Calculated properties

crystal & space group & system & expt. & theory & remark & result \\
\hline
monoclinic InAu₇O₄ & C2/m & - & - & HSE06@PBE & - & computed widest gap in the density of states around EF 1.246 eV; computed energy gap between occupied and unoccupied states 1.246 eV \\
orthorhombic InAl₆P₅As₂ & Imm2 & - & - & MACE-MPA-0 (machine-learned potential) & - & bulk modulus K 88 GPa \\
Ga4Te3Se & - & sheet & - & GGA-PBEsol & doubtful & IP 5.44 eV \\
monoclinic CdZn₃O₄ & Pm & - & - & r²SCAN & - & volume per atom 12.9 A^3/atom \\
cubic SnGe (110) surface & F4̄3m & 8.7 Å slab, dangling bonds saturated with H & - & HSE06 & - & computed bandgap 1.39 eV \\
hexagonal Ca₂SbBr (112̄0) surface & P6̄m2 & 5.3-Å-thick slab & - & SCAN & - & IP 4.38 eV \\
triclinic MoTe₄Br & P1̄ & 2D sheet, thickness of 2 layers & - & r²SCAN+rVV10 & doubtful & harmonic average of the effective mass of holes over crystal directions 0.907 m_e \\
LiTaO3 & C2/m & - & LiTaO3 (R3c): volume = 10.57 Å³/atom (293 K, diffraction) & GGA-PBE & - & volume per atom 12.4 A^3/atom \\